Computed values

rocksalt lanthanum monosulfide in No. 225, external pressure of 0.5 GPa | PBEsol | electronic DOS in a window of about ±0.2 eV centered on the Fermi energy: 0.536 states/eV per atom | mean Fermi speed: 7.374 10⁵ m/s | melting temperature: 2705 K; vs experiment: LaS (Fm-3m) at ambient pressure: melting point = 2300 °C
Al2 N4 Sc1 Y1 in No. 65, external pressure of 4 GPa | PBE | V/N: 11.0 Å3/atom
Ni1 Pd1 Rh4 S8 in No. 216 | PBE | crystallographic density Dx: 5.798 g/cm³ | mean distance to the closest neighbouring atom: 2.304 Å | length of lattice vector a: 9.846 Å | mean bond length between the Pd site and its 4 nearest neighbours: 2.334 Å
ordered Al0.25Ga0.75N in No. 25 | LDA | theoretical lowest direct band-gap energy E_dir: 1.782 eV; vs experiment: Al0.25Ga0.75N (alloy, P63mc): band gap = 3.95 eV (film, 106 nm, 300 K, spectroscopic ellipsometry)
alpha-quartz-type aluminum phosphate, external pressure of 10 GPa | PBE | directional harmonic mean hole mass ⟨1/mh*⟩⁻¹: 3.843 m0
LuTaO4 (lutetium tantalate) in No. 115 | LDA | directional harmonic mean hole mass ⟨1/mh*⟩⁻¹: 1.424 m0
Bi2S3 (bismuth sulfide), nanosheet, +2.4% in-plane biaxial strain | PBE | electron affinity: 5.64 eV
MgZnO2 in P4/mmm, -2.4% uniaxial strain along [110] | r²SCAN+D3(BJ) | theoretical lowest direct band-gap energy E_dir: 3.389 eV; vs experiment: MgZnO2 (alloy, P63mc): band gap = 4.5 eV (film)
MoS2 (molybdenum disulfide), nanosheet, uniaxial Δa/a0 = +2%, with a the shortest lattice vector | REBO (force field) | frequency of the lowest Γ-point optical mode (negative values denote imaginary frequencies): 281.3 cm-1
Hf1 O9 Pb3 Zr2 in No. 123, external pressure of 10 GPa | PBE | length of lattice vector a: 4.099 Å | cell parameter along the c axis: 12.30 Å | crystallographic density Dx: 9.053 g/cm³ | mean distance to the closest neighbouring atom: 2.216 Å | mean bond length between the Zr site and its 6 nearest neighbours: 2.052 Å
Cd1 O14 P4 V2 in No. 2 | PBE | V/N: 12.4 Å3/atom; vs experiment: volume = 11.79 Å³/atom (diffraction)
ordered LuTa0.5Nb0.5O4 in No. 71 | r2SCAN | length of lattice vector a: 6.403 Å | unit-cell edge length b: 6.851 Å | cell parameter along the c axis: 7.032 Å | crystallographic density Dx: 8.095 g/cm³ | mean distance to the closest neighbouring atom: 2.014 Å
sphalerite (zinc sulfide) | PET-OMAD-S (machine-learned potential) | relative energy vs. the R3m polymorph: -0.80 meV/atom
α-cristobalite silica, external pressure of 1.5 GPa | PBEsol | electron effective mass: 0.51 m0; vs experiment: SiO2 (amorphous): electron mass = 0.5 m_e (film, tunnelling effective mass, thermally grown thin oxide, Fowler-Nordheim tunnelling)
cubic strontium stannate in No. 221 | r2SCAN | bulk modulus B: 171 GPa
AgZn3SbO6 in R-3c | PBE (remark: doubtful: it includes the strain energy of another functional's geometry) | formation enthalpy: -0.93 eV/atom
TaVS2 in R-3m | SevenNet-l3i5 (machine-learned potential) (remark: doubtful: it relaxed to a cell whose proportions differ from the given one's by over 8%) | single-crystal elastic constant C44: 41.95 GPa | νH: 0.369 | vL (polycrystal): 5.144 km/s | aggregate shear-wave velocity VS: 2.345 km/s | Debye temperature ΘD from the average sound velocity: 322.1 K
bcc iron in No. 229 | PBE | V/N: 11.5 Å3/atom; vs experiment: volume = 11.70 Å³/atom (8 K, diffraction)
ordered Mo0.5W0.5S2 in No. 187 | PBE | theoretical bandgap: 0.80 eV; vs experiment: Mo0.5W0.5S2 (alloy, P63/mmc): band gap = 1.4 eV (photoluminescence at ambient conditions)
L12 TiPt3 | PBEsol | V/N: 14.8 Å3/atom; vs experiment: volume = 14.80 Å³/atom (diffraction)
Ge1 O6 Ti2 in No. 5 | PBE | theoretical lowest direct band-gap energy E_dir: 3.795 eV
C15 ZrZn2, external pressure of 2.5 GPa | MACE-MPA-0 (machine-learned potential) | V/N: 16.3 Å3/atom; vs experiment: ZrZn2 (Fd-3m) at ambient pressure: volume = 16.86 Å³/atom (diffraction)
zincblende gallium bismuthide in No. 216 | r²SCAN+D4 | bulk modulus B: 44 GPa
ordered GaP0.25As0.25Sb0.5 in No. 8, +1.6% biaxial (001) strain at constant perpendicular cell length | optB88-vdW | energy relative to the unstrained structure: 5.217 meV/atom | average in-plane stress (tensile positive): 1.901 GPa